First-principles data

Hg4S3Te (Pmn21); HISS+SOC; average volume per atom: 27.2 Å³/atom
AlB2-type lutetium diboride; DFT-HSE06; average volume per atom: 11.2 Å³/atom; vs experiment: volume = 11.26 Å³/atom (diffraction)
Cd₂Al₂O₅ (R3m); DFT-PBEsol; average volume per atom: 11.7 Å³/atom
KAgH₃ (I4/mmm); DFT-HSE06; average volume per atom: 14.6 Å³/atom
Sn₄Se₃S (Cm); DFT-PBEsol; average volume per atom: 30.9 Å³/atom
BC8 silicon; DFT-r2SCAN; average volume per atom: 18.4 Å³/atom; vs experiment: volume = 18.26 Å³/atom (diffraction)
RbCdIrH₆ (F4̄3m); DFT-HSE06; average volume per atom: 11.8 Å³/atom
chalcopyrite magnesium silicon phosphide (I4̄2d), uniaxial strain ε = +3% along [100]; DFT-PBEsol; average volume per atom: 20.8 Å³/atom; vs experiment: unstrained MgSiP2 (I-42d): volume = 20.65 Å³/atom (diffraction)
titanium monoselenide (TiSe) (P6̄m2); LAK; average volume per atom: 17.6 Å³/atom; vs experiment: TiSe (P63/mmc): volume = 17.06 Å³/atom (diffraction)
AgInSn₂ (P4/mmm); PET-MAD-S 1.6 (machine-learned potential); average volume per atom: 24.0 Å³/atom
CdZn₄O₅ (I4/mmm); DFT-PBEsol; average volume per atom: 10.5 Å³/atom
CdZnGe₂As₄ (I4̄); DFT-HSE06; average volume per atom: 24.0 Å³/atom
K₂TaSCl₅ (I4mm); DFT-r2SCAN; average volume per atom: 27.3 Å³/atom
L12 TiPd₃ (Pm3̄m), biaxially strained by -1.5% in the (111) plane; HISS; average volume per atom: 14.3 Å³/atom; vs experiment: unstrained TiPd3 (Pm-3m): volume = 13.94 Å³/atom (diffraction)
Ga₄AlAs₂P₃ (Imm2); HISS; average volume per atom: 21.0 Å³/atom
ZrTi₂ZnIn₂ (I4/mmm); HSE03; average volume per atom: 18.8 Å³/atom